DFT results

As measured, NdMn6Sn6 (Immm) has a saturation moment per atom of 1.154 μB (2 K, magnetization isotherms). DFT-r2SCAN gives the Nd-Mn-Sn compound NdMn$_6$Sn$_6$ (Immm) (remark: 4f moments left out) a net magnetic moment of 1.65 μB per atom.
r2SCAN+rVV10 predicts that the barium scandium fluoride BaScF$_5$ (P4/nmm) has a net magnetic moment of 0.00 μB per atom.
r2SCAN+U+rVV10 predicts that the mercury iron iodide HgFeI$_4$ (I$\bar{4}$) has a net magnetic moment of 0.00 μB per atom.
r2SCAN0 predicts that barium magnesium fluoride (BaMgF$_4$) (I4$_1$/a) has a net magnetic moment of 0.00 μB per atom.